Within HSEsol, Ta2PdS6 (space group C2/m) (+1% (100) biaxial strain) is found to have a calculated band gap of 0.33 eV. When Ta2PdS6 (C2/m) is measured, the band gap is 0.82 eV (nanostructure, 3 layers).
Within sX-LDA, C2H12F6N6Ti (space group C2/m) (under an applied pressure of 8 GPa) is found to have a calculated band gap of 3.82 eV.
C4H5BrN2O (space group P-1) (at 3 GPa) was studied in HSE06+D3(BJ), where its volume equals 9.4 Å³ per atom. In the lab, C4H5BrN2O (P-1) at ambient pressure shows a volume of 11.53 Å³/atom (293 K, diffraction).
Within PBEsol, BaMg2AsBi (space group Cm) (Cm configuration, 61% heteroatomic pairs) is found to have a volume of 29.9 Å³ per atom.